Computed values

HgZn2SeTe2 [Cm], I substituting for Te (site 3 of 4), 25% I; PBEsol; calculated energy of the lowest unoccupied state relative to the highest occupied state: 0.000 eV
AlCr [#62]; HSE06 (remark: doubtful: the moment doesn't fit the electron count, so bands are partly filled on this k-mesh); calculated energy of the lowest unoccupied state relative to the highest occupied state: 0.000 eV; largest on-site spin moment: 3.125 μB
ReBa2LiN4 [#11], W on the Re site, 1 in every 4 substituted; CAM-B3LYP; calculated energy of the lowest unoccupied state relative to the highest occupied state: 4.147 eV; net spin magnetic moment per cell: 1 μB; largest on-site spin moment: 0.585 μB
ZrBr2I2 [#2], Ta on the Zr site, 1 in every 6 substituted; DD-r2SCANH; calculated energy of the lowest unoccupied state relative to the highest occupied state: 2.477 eV; net spin magnetic moment per cell: 1 μB; largest on-site spin moment: 0.744 μB
Ge8SSe6Te [#1], Sn on the Ge site (site 4 of 8), 1 in every 24 substituted; PBEsol; calculated energy of the lowest unoccupied state relative to the highest occupied state: 0.026 eV
Ga5In2As5Sb2 [#8]; r²SCAN; calculated energy of the lowest unoccupied state relative to the highest occupied state: 0.000 eV
CoGeTe [Pbca], neutral Co vacancy, 24-atom cell; r²SCAN (remark: doubtful: the moment doesn't fit the electron count, so bands are partly filled on this k-mesh); calculated energy of the lowest unoccupied state relative to the highest occupied state: 0.000 eV
MgO (magnesium monoxide) [#156], H on the O site (site 4 of 6), 1 in every 24 substituted; HSE06; calculated energy of the lowest unoccupied state relative to the highest occupied state: 0.000 eV
Sn3Ge3Se2Te4 [P1], neutral H interstitial, 24-atom cell; r2SCAN+rVV10; calculated energy of the lowest unoccupied state relative to the highest occupied state: 0.000 eV
Bi8Te3 [#166], Sn on the Bi site (site 1 of 4), 12.5% Sn substitution; SCAN+rVV10; calculated energy of the lowest unoccupied state relative to the highest occupied state: 0.000 eV
triclinic CaGe2O5, As on the Ge site (site 3 of 3), 1 in every 8 substituted; DD-RSH-CAM; calculated energy of the lowest unoccupied state relative to the highest occupied state: 2.836 eV; net spin magnetic moment per cell: 1 μB; largest on-site spin moment: 0.303 μB
Mg2TeCl2 [#166], Sb on the Te site, 1 in every 7 substituted; HSE06+D3(BJ); calculated energy of the lowest unoccupied state relative to the highest occupied state: 0.000 eV
KCeS2 [R-3m]; HSE06; calculated energy of the lowest unoccupied state relative to the highest occupied state: 2.648 eV; largest on-site spin moment: 0.979 μB; vs measured: ordered moment = 0.32 μB (delafossite, rhombohedral, for Ce, 0.072 K, neutron powder diffraction)
Ge7Si7C2 [#1], Sn on the Si site (site 2 of 7), 1 in every 14 substituted; PBEsol; calculated energy of the lowest unoccupied state relative to the highest occupied state: 0.000 eV
wakefieldite (yttrium vanadate), Re on the Y site, 1 in every 8 substituted; HSE06; calculated energy of the lowest unoccupied state relative to the highest occupied state: 2.404 eV; net spin magnetic moment per cell: 4 μB; largest on-site spin moment: 1.699 μB
Bi2Sb4Se3Te6 [P3m1], neutral Bi vacancy (next to 3 Se and 3 Te), 45-atom cell; LDA; calculated energy of the lowest unoccupied state relative to the highest occupied state: 0.000 eV
Al5InP3Sb3 [#156], neutral vacant P site (site 1 of 3), calculated in a cell of 48 atoms; HISS; calculated energy of the lowest unoccupied state relative to the highest occupied state: 0.000 eV
CdHgSeTe [P3m1], neutral Cd-on-Hg antisite (next to 4 Te), 48-atom cell; HSE06; calculated energy of the lowest unoccupied state relative to the highest occupied state: 0.046 eV
In3AlP3Sb [Cm], Sn substituting for Sb, 1 in 4; PBEsol; calculated energy of the lowest unoccupied state relative to the highest occupied state: 0.000 eV
ZnHg3MgTe5 [#8], Se on the Te site (site 3 of 5), 1 in every 15 substituted; PBEsol (remark: doubtful: it relaxed to a cell whose proportions differ from the given one's by over 8%); calculated energy of the lowest unoccupied state relative to the highest occupied state: 0.000 eV
Ga7AsSb6 [Imm2], neutral Sb-on-Ga antisite (site 2 of 4), 28-atom cell; HSE06; calculated energy of the lowest unoccupied state relative to the highest occupied state: 0.000 eV
AcKSeTe [#160], Bi on the Se site, 1 in every 7 substituted; DD-r2SCANH; calculated energy of the lowest unoccupied state relative to the highest occupied state: 1.369 eV; net spin magnetic moment per cell: 1 μB; largest on-site spin moment: 0.355 μB
CoHfP [#62], neutral vacant P site, calculated in a cell of 24 atoms; HSE06; calculated energy of the lowest unoccupied state relative to the highest occupied state: 0.000 eV
Rb2TeBr4I2 [#87], Se on the Br site, 1 in every 20 substituted; revM06; calculated energy of the lowest unoccupied state relative to the highest occupied state: 2.479 eV; net spin magnetic moment per cell: 1 μB; largest on-site spin moment: 0.544 μB
Au2SnF8, Hg on the Au site in a sheet, 1 in every 6 substituted; HSE12s; calculated energy of the lowest unoccupied state relative to the highest occupied state: 2.317 eV; net spin magnetic moment per cell: 1 μB; largest on-site spin moment: 0.583 μB
hexagonal yttrium indate [#185], Ta on the Y site (site 2 of 2), 1 in every 6 substituted; DD-RSH-CAM; calculated energy of the lowest unoccupied state relative to the highest occupied state: 0.000 eV
Ga8PAs4Sb3 [#160]; HSE06; calculated energy of the lowest unoccupied state relative to the highest occupied state: 0.121 eV
Sn5Ge4Si3 [#156], Al on the Ge site (next to 1 Ge and 3 Sn), 1 in every 12 substituted; vdW-DF3-opt1; calculated energy of the lowest unoccupied state relative to the highest occupied state: 0.000 eV
HfSiS [P4/nmm], neutral Si interstitial, 24-atom cell; PBEsol; calculated energy of the lowest unoccupied state relative to the highest occupied state: 0.000 eV
GaIn3As4 [#156], neutral Ga on the In site (site 2 of 3), calculated in a cell of 32 atoms; PBEsol; calculated energy of the lowest unoccupied state relative to the highest occupied state: 0.000 eV
TiSi2-type Al2Ru, Te on the Ru site, 1 in every 8 substituted; r²SCAN; calculated energy of the lowest unoccupied state relative to the highest occupied state: 0.000 eV
AlGa6As4Sb3 [#1], neutral Al interstitial, calculated in a cell of 28 atoms; PBEsol; calculated energy of the lowest unoccupied state relative to the highest occupied state: 0.000 eV